First-principles data

At the r2SCAN level, Lu-substituted wurtzite AlN (33.3% cation-site substitution) ((0001) film at +1% biaxial strain, one quasi-random Al32Lu16N48 cell) (remark: not checked against measurements) shows a lattice parameter a of 3.349 Å and a lattice constant c of 5.068 Å.
According to LDA, a (001) superlattice of rutile TiO2 and GeO2 (1 and 1 cation planes in turn, stress-free, space group Cmmm, the ideal rutile cell's axes a ≤ b) (remark: not checked against measurements) has a lattice parameter a of 4.495 Å, a cell parameter along the b axis of 4.495 Å, a lattice parameter c of 2.871 Å, a formula-unit volume of 29.00 Å3 and a greatest deviation of any interaxial angle from 90° of 0.2 °.
According to r²SCAN+rVV10, polar orthorhombic ZrO2 with Ti substituting for 12.5% of the cations (stress-free, one quasi-random Zr28Ti4O64 cell) (remark: not checked against measurements) has a lattice parameter a of 5.260 Å, a unit-cell edge b of 5.017 Å and a lattice constant c of 5.055 Å.
According to r2SCAN, La3TlC (Pm-3m, cubic) has a lattice parameter a of 5.247 Å.
According to r2SCAN, polar orthorhombic (Pca21) ZrO2 with Si on 3.12% of the cation sites and uncompensated vacancies on 3.12% of the O sites (stress-free, one quasi-random Zr31SiO62 cell) (remark: not checked against measurements) has a lattice parameter a of 5.284 Å, a unit-cell edge b of 5.055 Å and a lattice constant c of 5.058 Å.
At the PBEsol level, CrB-type TaB shows a lattice parameter a of 3.2642 Å, a unit-cell edge length b of 8.6468 Å and a lattice parameter c of 3.1444 Å. As measured, it has a = 3.28, b = 8.67, c = 3.15 Å (polycrystal, X-ray diffraction, on the paper's own axes).
According to LDA, the polar Pca2₁ phase of Hf0.75Zr0.25O2 with 12.5 cat.% La and compensating vacancies on 3.12% of O sites (stress-free, one quasi-random Hf21Zr7La4O62 cell) (remark: not checked against measurements) has a lattice parameter a of 5.223 Å, a unit-cell edge b of 5.058 Å and a lattice constant c of 5.101 Å.
According to r2SCAN, SrRu2As2 (I4/mmm, tetragonal) has a lattice parameter a of 4.167 Å and a lattice parameter c of 11.436 Å. Measurements on SrRu2As2 (I4/mmm) find a = 4.171, c = 11.184 Å (ThCr2Si2-type tetragonal, powder XRD).
At the RPBE level, D022-TiGa3 shows a lattice parameter a of 3.840 Å and a lattice parameter c of 8.902 Å. In experiments on it, a = 3.789, c = 8.734 Å (D022).
According to RPBE, Au has a lattice parameter a of 4.1981 Å. In the lab, Au (Fm-3m) shows a = 4.07 Å (cubic).
According to HSE06, polar orthorhombic (Pca21) ZrO2 with La on 3.12% of the cation sites, Ga on 3.12% of the cation sites and compensating vacancies on 1.56% of the O sites (stress-free, one quasi-random Zr30LaGaO63 cell) (remark: not checked against measurements) has a lattice parameter a of 5.271 Å, a unit-cell edge b of 5.054 Å and a lattice constant c of 5.107 Å.
According to LDA, Ti-site-substituted SrTiO3 in the perovskite structure (4 Hf per 8 f.u.) (one quasi-random cell, stress-free, space group Cc, pseudocubic axes a ≤ b ≤ c) (remark: not checked against measurements; its symmetry isn't settled) has a lattice parameter a of 3.928 Å, a cell parameter along the b axis of 3.963 Å, a lattice parameter c of 3.963 Å, a formula-unit volume of 61.68 Å3, a mean metal–anion–metal bridging angle between octahedra of 162.7 ° and a greatest deviation of any interaxial angle from 90° of 0.2 °.